DFT results

Formula, Space group, System, Theory, Volume [Å³ per atom], measured
ordered Sn0.5Si0.5O2, "P2, no. 3", uniaxially strained by +3% along [100], DFT (PBEsol), 14.1, -
Pb4SSe2Te, Cm, +0.75% biaxial strain in the (100) plane, GFN1-xTB (tight binding), 26.2, -
Fe2Pt3Co3, "P4mm, no. 99", +0.8% (001) biaxial strain, DFT (PBEsol), 12.6, -
RuNiCu3, "I4mm, no. 107", -1.6% (110) biaxial strain, DFT (r2SCAN), 11.6, -
Sc2PtGa, "Fm-3m, no. 225", -, DFT-LDA, 17.3, -
Zr3CN, "R-3, no. 148", -3% (0001) biaxial strain, PET-OMat-S (machine-learned potential), 14.4, -
In3GaNAs3, "R3m, no. 160", -, PET-OMat-S (machine-learned potential), 25.1, -
cubic potassium hexabromostannate(IV), -, -, DFT (PBEsol), 32.3, -
Sr3P2As4I4, "P3m1, no. 156", -, AM05, 34.6, -
ordered Ge0.5Si0.5O2, "P2_1, no. 4", uniaxially strained by +1% along [100], DFT (PBE), 15.6, -
Mo (molybdenum), -, -, DFT (PBE), 15.8, volume = 15.59 Å³/atom (diffraction)
ordered Cd0.5Zn0.5Se, "P3m1, no. 156", under 6 GPa pressure, Stillinger-Weber (force field), 23.0, -